DFT results

Compound & Symmetry & Case & Method & Remark & Result & experimental value \\
\hline
In2SbAs & P-4m2, #115 & neutral indium-on-antimony antisite, +2% biaxial strain in the (001) plane, 32-atom supercell & DFT-PBE & - & mean outward shift of the defect site's first shell of neighbours -0.016 Å; largest shift of a host atom 0.083 Å & - \\
titanium tantalum silicide (TiTaSi2) & P-6m2, #187 & (010) surface, 5.8 Å slab & DFT-PBEsol & - & density of states within about 0.2 eV of the Fermi level 0.776 states/eV per atom & - \\
Mg2ZnPAs & P3m1, #156 & - & hybrid DFT (HSE06) & - & calculated widest gap near the Fermi level 1.345 eV; calculated gap between filled and empty levels 1.345 eV & - \\
indium aluminum antimonide (In2AlSb3) & I-4m2, #119 & (100) surface, 4.6 Å slab & HSE06@PBE & - & calculated band gap 1.61 eV & - \\
calcium indium arsenide (Ca3In2As4) & Pnnm, #58 & - & HSE06@PBE & - & calculated smallest direct gap 0.825 eV & - \\
HfTi3O8 & Amm2 & F substituting for O (site 5 of 6), 6.25% F & DFT-PBEsol & - & net spin moment of the cell 1 μB; largest spin moment on one atom 0.283 μB & - \\
CsNa2BO3 & Pmmn, #59 & - & DFT-PBE & - & lattice constant a 5.856 Å; lattice constant b 6.322 Å; lattice constant c 5.674 Å; density 3.757 g/cm³; mean distance to the nearest neighbour 1.911 Å; shortest distance between two atoms 1.392 Å & a = 5.797 Å (single crystal, four-circle single-crystal diffraction, on the paper's own axes) \\
VO2(B) & C2/m, #12 & (100) surface, 5.7 Å slab & DFT-PBE & - & surface energy 0.31 J/m² & - \\
δ-TiH2 & Fm-3m, #225 & - & AM05 & - & density of states within about 0.2 eV of the Fermi level 0.569 states/eV per atom; mean Fermi velocity 1.944 10⁵ m/s & - \\
indium gallium phosphide (In3GaP4) & R3m, #160 & - & PET-OMat-S (machine-learned potential) & - & energy of formation -0.25 eV per atom & - \\
fluorite-type PtAl2 & Fm-3m & (110) surface, 8.4 Å film & DFT-PBEsol & - & work function 4.54 eV & - \\
hexagonal close-packed Os & - & substitutional silver impurity, 4.17% Ag doping, +1.5% biaxial strain in the (0001) plane & DFT-PBEsol & - & density of states within about 0.4 eV of the Fermi level 0.663 states/eV per atom & - \\
cadmium mercury zinc sulfide (CdHgZnS3) & P3m1, #156 & copper substituting for zinc, biaxially strained by +2% in the ordered crystal's own (0001) plane, 1 out of 4 & DFT-PBE & - & lattice constant a 4.170 Å; lattice constant c 9.854 Å; mean distance from the doped site to its 4 nearest neighbours 2.409 Å; change in volume per atom -0.669 % & - \\
rhombohedral Sb & - & neutral oxygen interstitial, pure-element reservoirs, 32-atom supercell & SevenNet-0 (machine-learned potential) & - & defect formation energy -0.64 eV & - \\
sapphire (Al2O3) & - & titanium substituting for aluminum, 1 in every 16 substituted & DFT (r2SCAN) & - & net spin moment of the cell 1 μB; largest spin moment on one atom 0.883 μB & - \\
γ-LiAlO2 & - & - & DFT-PBEsol & - & hole mass (harmonic mean over directions) 2.442 m_e & - \\
Al2B3N5 & C2 & (100) surface, 12.5 Å film & HSE06@PBE & - & ionization potential 6.53 eV & - \\
intermetallic PbSn & Pmma, #51 & - & DFT-PBEsol & - & lattice constant a 4.742 Å; lattice constant b 4.763 Å; lattice constant c 6.710 Å; density 7.142 g/cm³; mean distance to the nearest neighbour 2.884 Å; shortest distance between two atoms 2.858 Å & - \\
cadmium chloride (CdCl2) & P-4m2, #115 & - & PBE+D3(BJ) & - & hole mass (harmonic mean over directions) 1.099 m_e & - \\
Fe2Co & Fmmm & - & DFT-PBEsol & - & mean Fermi velocity 3.542 10⁵ m/s; spin polarisation near the Fermi level -29.65 %; largest spin moment on one atom 2.433 μB & - \\
CoFe & P-6m2 & (11-20) surface, 6.2 Å film & DFT-PBE & doubtful & work function 4.44 eV & - \\
BaFe2P2O8(100) slab & P-1, #2 & 12.1 Å slab & DFT (r2SCAN) & - & largest spin moment on one atom 3.697 μB & - \\
aluminum indium oxide (AlIn3O6) & R3, #146 & neutral vacant aluminum site, 40-atom supercell & DFT-PBE & - & mean outward shift of the defect site's first shell of neighbours 0.233 Å; largest shift of a host atom 0.267 Å & - \\
Al2NP(11-20) slab & P3m1, #156 & 3.5 Å slab & DFT-PBEsol & - & surface energy 0.51 J/m² & - \\
Sn4Si3Ge & Cm & - & hybrid DFT (HSE06) & - & calculated band gap 0.23 eV & - \\
BeNi & - & (110) film, about 11 Å thick, with Ga for the outermost Be & PBE+SOC & - & work function 3.97 eV & - \\
BiSbSeTe2 & R3m, #160 & isolated sheet, 1 ML & PBE+D3 & - & calculated band gap 0.85 eV & - \\
In4TeSe2S & P3m1, #156 & aluminum substituting for indium (site 2 of 4), 1 in every 16 substituted & PBE+D3(BJ) & - & lattice constant a 4.052 Å; lattice constant c 16.73 Å; mean distance from the doped site to its 4 nearest neighbours 2.520 Å; change in volume per atom -1.138 % & - \\
cadmium zinc oxide (CdZn2O3) & P3m1, #156 & neutral vacant oxygen site (next to 4 Zn), pure-element reservoirs, 24-atom supercell & PBE+D3(BJ) & doubtful: it includes the strain energy of another functional's geometry & defect formation energy 3.91 eV & - \\
tin sulfide (SnS) & Pnma, #62 & - & DFT-PBE & - & energy of formation -0.49 eV per atom & formation enthalpy -0.518 eV/atom (298 K) \\
TiSi2O6 & C2 & - & DFT (LDA) & - & calculated band gap 4.22 eV & - \\
CuBiSCl2 & Cmcm, #63 & - & PBE+D3(BJ) & - & calculated widest gap near the Fermi level 0.673 eV; calculated gap between filled and empty levels 0.673 eV & optical gap 1.25 eV (at an unstated temperature, by diffuse reflectance, on a polycrystalline sample) \\